Calculated properties

| Crystal | Symmetry | Method | Computed minimum direct energy gap [eV] | observed |
|---|---|---|---|---|
| AgCs$_3$Cl$_2$ | P4/mmm, #123 | HSE06 | 1.87 | - |
| BiCdO2I | P21/m | r2SCAN+D4 | 2.80 | BiCdO2I (alloy, I4/mmm): band gap = 2.52 eV (nanostructure, optical absorption edge) |
| cubic K$_2$SiF$_6$ | Fm-3m, #225 | HSE06 | 9.73 | optical gap = 9.6 eV (powder, 7.3 K, exciton peak in synchrotron VUV luminescence excitation spectrum) |
| SnAsPS | Pmn21 | HSE06 | 1.03 | - |
| BeIBr | Pmm2, #25 | r2SCAN+rVV10 | 3.29 | - |
| CaCN2 | R-3m | HSE06 | 5.64 | - |
| ε-VO$_5$P | Cc, #9 | HSE06 | 3.34 | - |
| AlCsSiS$_4$ | I-4, #82 | r2SCAN+rVV10 | 4.03 | - |